DFT results

Calculations on the (111) surface of Cs2BiF6 in Fm-3m (10.7 Å film) with HSEsol (remark: doubtful: the average over energy may be far from the value at the Fermi level itself, and can even change the other way) yield a DOS near E_F (about ±0.2 eV) of 0.522 states/eV per atom. Calculations on bromine replacing selenium (next to 3 Mo and 1 Y) in Mo6YSe8 in R-3, rhombohedral (substitution level 1/16) with HSE06 yield a DOS near E_F (about ±0.4 eV) of 0.238 states/eV per atom. With HSE06, we obtain for Al3Zn2NiY3 in P-62m, hexagonal a DOS near E_F (about ±0.4 eV) of 0.477 states/eV per atom. Calculations on AuZn3Pt8Ni8Sc4 in Fmm2, orthorhombic with PBEsol yield a volume of 14.5 Å³/atom. Calculations on Mg2Ni3As in P63/mmc with HISS yield a DOS near E_F (about ±0.4 eV) of 0.353 states/eV per atom. Calculations on W3TaN4 (11-20) in P-6m2, hexagonal (7.2 Å thick film) with vdW-DF3-opt2 (remark: doubtful: it includes the strain energy of another functional's geometry) yield a γ_surf of 2.37 J/m². Calculations on Ca2TeCl2 (11-20) in P-3m1, trigonal (9.0 Å thick film) with SCAN (remark: doubtful: it includes the strain energy of another functional's geometry) yield a γ_surf of 0.48 J/m². With PBEsol, we obtain for copper replacing chromium in chromium gallium carbide MAX phase in P6_3/mmc, hexagonal (substitution level 1/16) (remark: doubtful) a substitutional energy of 1.36 eV. Calculations on AlCuSTe in Cc, monoclinic with HSE03 yield a calculated lowest direct band-gap energy E_dir of 2.297 eV. Calculations on the (11-20) surface of Mn4AlC2As in P-6m2 (7.3 Å film) with PBEsol yield a calculated E_g of 0.00 eV. Experiment gives CsMnBr3 (P63/mmc) an ordered moment of 3.3 μB (for Mn, extrapolated to 0 K, by neutron scattering). Calculations on CsMnBr3 (cesium manganese bromide) in P6_3/mmc, hexagonal with PBEsol (remark: not the ground state) yield a maximum site-projected spin moment of 4.457 μB. With TASK, we obtain for V2BiDyO8 in I-4m2, tetragonal a net magnetization of 0.42 μB/atom. With r²SCAN+SOC, we obtain for the neutral titanium vacancy (11-fold site) in AuTi6As2 in P31m, trigonal (27 atoms per supercell, pure elements as reference) (remark: doubtful: it includes the strain energy of another functional's geometry) a formation energy E_f of 1.67 eV. Calculations on In2Ag12AlGa in I4/mmm with MS-PBEl yield a reflectivity R(λ = 589 nm) of 81.33 %, a n(589 nm) of 0.955, an extinction coefficient κ (λ = 589 nm) of 4.080, a n(193 nm) of 1.081 and an extinction coefficient κ (λ = 193 nm) of 1.517. Calculations on the (010) surface of BeCdSe2 in Pmc21 (7.0 Å film) with HSE06 yield a calculated lowest direct band-gap energy E_dir of 2.837 eV. Calculations on the (010) surface of CaBi2O4 in Fdd2 (14.9 Å film) with HSE06 (remark: doubtful: it includes the strain energy of another functional's geometry) yield a γ_surf of 0.40 J/m². With r2SCAN, we obtain for PtCa2O4 (100) in Pbam, orthorhombic (5.7 Å thick film) a valence band maximum below the vacuum level of 4.09 eV. Calculations on Zn3HgCdTe5 (11-20) in R3m, rhombohedral (6.6 Å thick film) with r2SCAN yield an electron affinity χ of 3.66 eV. With r2SCAN, we obtain for NbTa2P in Cmcm, orthorhombic a ΔH_f of -0.67 eV atom⁻¹. With r2SCAN, we obtain for Pd substituting for Ti in Ti2InN in P63/mmc (1 in 16) a DOS near E_F (about ±0.4 eV) of 0.468 states/eV per atom. Calculations on cadmium replacing antimony in AuLaSb in P6_3/mmc, hexagonal (substitution level 1/12) with r²SCAN+D3(BJ)+SOC (remark: doubtful: it includes the strain energy of another functional's geometry) yield a substitutional energy of 1.73 eV. Calculations on GaNiV4 (100) in Cmmm, orthorhombic (5.9 Å thick film) with HISS (remark: doubtful: it includes the strain energy of another functional's geometry) yield a γ_surf of 2.67 J/m². With mBEEF, we obtain for a sheet of Zr3TaSe8 in R-3m (2 layers) a WF of 5.30 eV. Calculations on CoPdNi5 in R3m with vdW-DF-C09 yield a net magnetization of 0.72 μB/atom.